Computed values

* FrSrF3 [Pm-3m], neutral Kr interstitial, 35-atom cell: HSE06 hybrid DFT computed largest Eg near the Fermi energy 7.737 eV, computed E_LUMO − E_HOMO 7.737 eV
* VAl4O7 [Cmcm], neutral V vacancy, 48-atom cell: HSE06 hybrid DFT (remark: doubtful) computed largest Eg near the Fermi energy 1.592 eV
* Sn2Ge6Se7Te [Pm]: HSE06 hybrid DFT computed largest Eg near the Fermi energy 1.196 eV, computed E_LUMO − E_HOMO 1.196 eV
* Mg3Cd3S4Te2 [No. 156], As_{Te} defect (next to 3 Cd and 1 Mg), 1 in 8: r2SCAN meta-GGA (remark: doubtful: the moment doesn't fit the electron count, so bands are partly filled on this k-mesh) computed largest Eg near the Fermi energy 0.355 eV, computed E_LUMO − E_HOMO 0.000 eV
* chalcopyrite magnesium silicon phosphide, Nb_{Mg} defect, 1 in 10: r2SCAN meta-GGA computed largest Eg near the Fermi energy 0.913 eV, computed E_LUMO − E_HOMO 0.000 eV; vs observed: undoped MgSiP2 (chalcopyrite, I-42d): band gap = 2.34 eV (UV-vis-NIR transmittance)
* LiH2SeI [Pmma]: DFT-LDA computed largest Eg near the Fermi energy 3.193 eV, computed E_LUMO − E_HOMO 3.193 eV
* Cs4SSe [No. 166]: r2SCAN+D3(BJ) computed largest Eg near the Fermi energy 2.271 eV, computed E_LUMO − E_HOMO 2.271 eV
* Ag2SnGeBr6 [No. 146], neutral H_{i} defect, 40-atom cell: HSE06 hybrid DFT computed largest Eg near the Fermi energy 2.178 eV, computed E_LUMO − E_HOMO 0.000 eV